Simulation summary

r²SCAN+U gives SrMn2V2O8 [I41cd] a volume of 13 Å³ per atom.
r²SCAN gives PtNi₈Ca₃ [R3̄m] a mean Bader charge (Ca) of 1.32 e, a mean Bader charge (Ni) of -0.33 e and a mean Bader charge (Pt) of -1.30 e.
r²SCAN gives Co₃Cr₄Y₂C₃ [C2/c] an electrons per atom (filled shells, C 2p) of 3.2 and a band centre from the Fermi level (filled shells, C 2p) of -4.08 eV.
r²SCAN+rVV10 gives AlAs₃S₅Cl₄ [P2₁/m] an electron effective mass of 3.20 electron masses.
HSE06 predicts that SnCrRb₂F₆ [C2/m] has a theoretical band gap of 3.3 eV.
r²SCAN shifted to the HSE06 gap gives GaCd₂NaS₄ [I4̄2m] an onset of direct absorption at 1 per μm of 2.88 eV, a theoretical onset above band gap of 0.12 eV, an onset of direct absorption at 10 per μm of 3.92 eV, a direct absorption at 589 nm of 0.00 per μm and an efficiency of an ideal solar cell 0.5 μm thick by direct absorption of 6.1 %.
r²SCAN+rVV10 gives C₆H₁₉N₇O₄ [P1̄] a mean Bader basin volume (C) of 6.3 Å³, a mean Bader basin volume (H) of 4.2 Å³, a mean Bader basin volume (O) of 16.9 Å³ and a mean Bader basin volume (N) of 16.5 Å³.
HSE06 gives EuH₂ [Pnma] a theoretical least direct gap of 1.83 eV. In the lab, EuH2 (Pnma) shows a band gap of 1.85 eV (optical absorption).
r²SCAN+U gives InNiKF₆ [P3̄1c] an electrons per atom (filled shells, K 3p) of 6.0, a band centre from the valence band top (filled shells, K 3p) of -9.91 eV, an electrons per atom (filled shells, In 5s) of 0.4, a band centre from the valence band top (filled shells, In 5s) of -5.01 eV, an electrons per atom (filled shells, In 5p) of 0.5 and a band centre from the valence band top (filled shells, In 5p) of -3.47 eV.
r²SCAN predicts that Ni₉NbSc₂ [P4/mmm] has a reflectance (450 nm) of 62 %, a reflectance (550 nm) of 63 %, a reflectance (633 nm) of 63 % and a reflectance (650 nm) of 64 %.
r²SCAN gives Cd₂PtLi [Fm3̄m] a unscreened plasma energy of free electrons of 7.73 eV, a lowest plasmon of 11.48 eV, a plasmonic quality −ε1/ε2 at 633 nm of 2.6, a sunlight absorbed by an opaque piece of 22 %, a daylight through a 10 nm film of 50 % and a mean interband ε2 from 800 to 2500 nm of 24.
r²SCAN+rVV10 predicts that Pr₂(C₂O₄)₃·6H₂O [P1̄] has a bulk over shear modulus of 2.42, a longitudinal sound speed of 4.25 km/s, a transverse sound speed of 2.19 km/s, a mean sound speed of 2.46 km/s, a Debye temperature of 337 K and a minimum lattice thermal conductivity of 1.0 W/(m K).
r²SCAN gives ZnLi₂SiO₄ [P2₁/c] an energy above hull of 6 meV/atom, a cohesive energy of 5.07 eV/atom and a density of 3.42 g/cm³.
r²SCAN+rVV10 shifted to the HSE06 gap predicts that PuSc₂Cs₃S₆ [C2/m] has a refractive index at 589 nm (nearly perpendicular to the ab plane) of 2.23, a refractive index at 589 nm (at 37° from b) of 2.42 and a refractive index at 589 nm (at 36° from a) of 2.42.
r²SCAN+SOC gives C₁₀H₂Cl₄F₃NO₂ [P1̄] a r2SCAN gap with the coupling of 2.84 eV.
r²SCAN+U predicts that Ba2PuZrO6 [Fm-3m] has an electrons per atom (filled shells, Ba 5p) of 5.9, a band centre from the valence band top (filled shells, Ba 5p) of -12.19 eV, an electrons per atom (filled shells, Pu 6d) of 1.5, a band centre from the valence band top (filled shells, Pu 6d) of -3.52 eV, an electrons per atom (filled shells, Pu 5f) of 4.8 and a band centre from the valence band top (filled shells, Pu 5f) of -1.16 eV.